First-principles data

monoclinic Ag3VF7 in Cm | DFT (PBEsol) | net magnetic moment μ 0.1 μ_B/atom
monoclinic Zn2Ge3O8 in C2/m | DD-RSH-CAM | calculated lowest direct bandgap 5.887 eV
triclinic C8H6N2O2S4 in P-1, at 3 GPa | r2SCAN+rVV10 | calculated electronic band gap 0.9 eV
PbGeSi4N8 in I-4, +4.5% shear strain between [100] and [001] | r2SCANh | calculated lowest direct bandgap 3.249 eV
orthorhombic ordered Cd0.25Hg0.25Zn0.5S in Fmm2 | DFT (PBEsol) | energy per atom referenced to the I-4 atomic arrangement 10.67 meV atom⁻¹
orthorhombic Ba2Ti2O5 in Pmmm | vdW-DF-C09 | net magnetic moment μ 0.0 μ_B/atom
tetragonal PdCu4 in P4_2/m, +2.4% biaxial strain in the (001) plane, other dimensions held | DFT (PBEsol) | density of states within about 0.4 eV of the Fermi energy 0.327 states/eV per atom | energy relative to the unstrained structure 13.84 meV atom⁻¹ | mean in-plane stress (negative in compression) 7.565 GPa
tetragonal ordered Ga0.5Al0.5As in P-4m2 | GFN1-xTB (tight binding) | atomic volume 23 Å³/atom
cubic TaHfW2 in Fm-3m | WC | density of states within about 0.2 eV of the Fermi energy 1.095 states/eV per atom | avg. Fermi velocity v_F 5.888 10⁵ m/s | isotropic shear modulus μ (Hill approximation) 73.10 GPa | VRH Young's modulus 197.7 GPa | elastic stiffness constant C11 315.6 GPa | elastic stiffness constant C12 177.5 GPa
rhombohedral NiFe in R-3m | r2SCAN+rVV10 | net magnetic moment μ 1.8 μ_B/atom [observed: Fe0.5Ni0.5 (alloy, Fm-3m): saturation moment per atom 1.69 μB (experimental value quoted from Swartzendruber et al.)]
tetragonal Ti2MnPd2CoAl2 in P-4m2 | HSE06 hybrid DFT (remark: doubtful) | largest on-site spin moment 1.818 Bohr magnetons
orthorhombic ordered YSc0.5Al0.5N2 in Cmmm | r2SCAN meta-GGA | lowest zone-centre optic mode frequency (negative when imaginary) -215.4 cm^-1
alpha-HgS, at 1.5 GPa | rev-vdW-DF2 | atomic volume 23 Å³/atom [observed: HgS (P3221) at ambient pressure: volume 23.55 Å³/atom (diffraction)]
NaCl-type NpP | OFR2 | density of states within about 0.2 eV of the Fermi energy 2.036 states/eV per atom | avg. Fermi velocity v_F 1.124 10⁵ m/s | spin polarization near E_F 83.33 % | largest on-site spin moment 3.520 Bohr magnetons [observed: ordered moment 2.2 μB (for Np)]
Ba3SrMg2Si4O14 in Cm, +3% uniaxial strain along [010], other dimensions held | DFT (PBEsol) | calculated electronic band gap 4.3 eV
Hf2Ta3Si4 in P21/c | PET-OMat-S (machine-learned potential) | atomic volume 16 Å³/atom